First-principles data

With r²SCAN, we obtain for Mg₂Pb₂SSe₃ (P4mm, #99) (external pressure of 6 GPa) an average volume per atom of 23 A^3/atom. Calculations on Zr2CoPtSi2 (C2/m) with HISS yield an average volume per atom of 15 A^3/atom. Calculations on Co₆GeZn (P4/mmm, #123) (in the ferromagnetic phase) with PBEsol yield an average volume per atom of 11 A^3/atom. With PET-MAD-S 1.6+D3(BJ) (machine-learned potential), we obtain for B2AsBi (R3m) (+1% uniaxial strain along [11-20]) an average volume per atom of 17 A^3/atom. Calculations on Cu₂GeSe₄Zn (I4̄, #82) with r²SCAN yield an average volume per atom of 22 A^3/atom. In the lab, Cu2GeSe4Zn (I-42m) shows a volume of 21.73 Å³/atom (diffraction). Calculations on La5CSe4 (I4) with SevenNet-0 (machine-learned potential) yield an average volume per atom of 27 A^3/atom. Calculations on HfV2N (Cmmm) with BLYP yield an average volume per atom of 14 A^3/atom. Calculations on ZrTi2VC4 (C2/m) (-3.6% biaxial strain in the (001) plane) with PBEsol yield an average volume per atom of 10 A^3/atom. Calculations on Al₂CoNi₃ (Pmmm, #47) (FM configuration) with PBEsol yield an average volume per atom of 11 A^3/atom. Calculations on Y4CoNi3Ga8 (Cm) with PBEsol yield an average volume per atom of 17 A^3/atom. Calculations on Ti3Ni4 (I4/mmm) with PBEsol yield an average volume per atom of 13 A^3/atom. Experiment gives Ti3Ni4 (R-3) a volume of 13.03 Å³/atom (293 K, diffraction). With r²SCAN, we obtain for Cu₂Ga₅Ti (I4/mmm, #139) (-1% biaxial strain parallel to (001)) an average volume per atom of 14 A^3/atom.